First-principles data

| Crystal | Space group | System | Functional | Remark | Result | measured |
|---|---|---|---|---|---|---|
| YTlGeBr6 | P312 | (11-20) surface, 10.8 Å film | PBEsol | - | ionisation energy 6.39 eV | - |
| CoPt4Cu5 | P-1 | - | vdW-DF-C09 | - | N(E) within ~0.2 eV of E_F 0.897 states/eV per atom; electron spin polarization in an energy window around E_F -47.65 %; largest local spin magnetic moment μ_spin 1.900 μB | - |
| Ag7AuAl2Sb | Cm | - | PBEsol | - | θ_D from the mean sound velocity 214.8 K | - |
| TiTa2WN4 | P3m1 | Sb substituting for Ta (site 2 of 2), 12.5% Sb | r2SCAN+D3(BJ)-ATM+SOC | - | N(E) within ~0.4 eV of E_F 0.203 states/eV per atom | - |
| ordered In0.5Ga0.5S0.5Se0.5(100) | Pmn21 | d_slab = 11.7 Å | HSEsol | - | calculated lowest direct band-gap energy E_dir 2.027 eV | - |
| In2AlAs3 | P-3m1 | neutral Al on the As site (next to 6 In), 24-atom supercell, referenced to the pure elements | PBEsol | - | E_f 0.77 eV | - |
| Sc12TiAl3 | P4/mmm | neutral Al interstitial, 32-atom supercell | r2SCAN | - | N(E) within ~0.4 eV of E_F 1.186 states/eV per atom | - |
| SrMg2Ag | Cmcm | - | mTASK | - | calculated electronic band gap 0.00 eV | - |
| NbW2AlN4 | P3m1 | - | PET-OMat-S (machine-learned potential) | doubtful: the cell is unstable against strain in DFT | incompressibility 237 GPa | - |
| Pd4Ga3Ge | R3 | neutral Pd vacancy (next to 5 Ga, 2 Ge and 6 Pd), 32-atom cell | r2SCAN | - | N(E) within ~0.4 eV of E_F 0.226 states/eV per atom | - |
| BaInGe | P3m1 | - | PBEsol | - | N(E) within ~0.4 eV of E_F 0.463 states/eV per atom | - |
| Pd4Ag | R-3m | - | HSE06 | - | calculated electronic band gap 0.00 eV | - |
| Co3NiSe7S | Cm | - | r2SCAN | - | N(E) within ~0.4 eV of E_F 0.512 states/eV per atom | - |
| ZrICl | C2/m | Br on the Cl site, dopant: Br, 5.56% | LDA | - | calculated width of the largest electronic gap close to E_F 0.476 eV; calculated E_LUMO − E_HOMO 0.476 eV | - |
| NbRu3 | I4/mmm | Mn on the Ru site (site 2 of 2), on 1 of 24 sublattice sites | r2SCAN | - | N(E) within ~0.4 eV of E_F 1.012 states/eV per atom; electron spin polarization in an energy window around E_F -2.62 %; net spin magnetization integrated over the cell 2.695 μB; largest local spin magnetic moment μ_spin 3.589 μB | - |
| Sc8RuCu2(110) | C2/m | d_slab = 4.5 Å | PBEsol | - | N(E) within ~0.2 eV of E_F 1.371 states/eV per atom | - |
| ordered Cd0.2Hg0.2Zn0.6Te(010) | Cm | d_slab = 6.6 Å | r2SCAN | - | calculated electronic band gap 1.83 eV | - |
| Sr2SnO4 | P42/ncm | Zn substituting for Sn, 1 in 4 | EV93 | doubtful: the moment doesn't fit the electron count, so bands are partly filled on this k-mesh | calculated width of the largest electronic gap close to E_F 3.054 eV; calculated E_LUMO − E_HOMO 0.000 eV | undoped Sr2SnO4 (Cmce): optical gap = 4.6 eV (roughly, at an unstated temperature, by optical absorption) |
| Sc7P3 | P63mc | neutral missing P atom, 40-atom supercell | r2SCAN+rVV10 | - | N(E) within ~0.4 eV of E_F 0.923 states/eV per atom | - |
| CsK2AsO4(100) | I-42m | d_slab = 12.7 Å | PBEsol | - | ionisation energy 5.23 eV | - |
| Au4Cu5Zn | - | (100)-cut slab, about 13 Å thick, orientation given in the ordered crystal's axes, with mercury in place of the outermost gold | r2SCAN-L | doubtful | N(E) within ~0.2 eV of E_F 0.259 states/eV per atom | - |
| SrCrNiP2(100) | I-4m2 | d_slab = 7.6 Å | r2SCAN | doubtful | N(E) within ~0.2 eV of E_F 0.662 states/eV per atom | - |
| Ni3GeTe2 | P63/mmc | - | rVV10 | - | cell volume per atom 19.0 Å³/atom | - |
| HgSnBi2 | Fm-3m | (110) surface, 13.5 Å film | LDA | doubtful | N(E) within ~0.2 eV of E_F 0.450 states/eV per atom | - |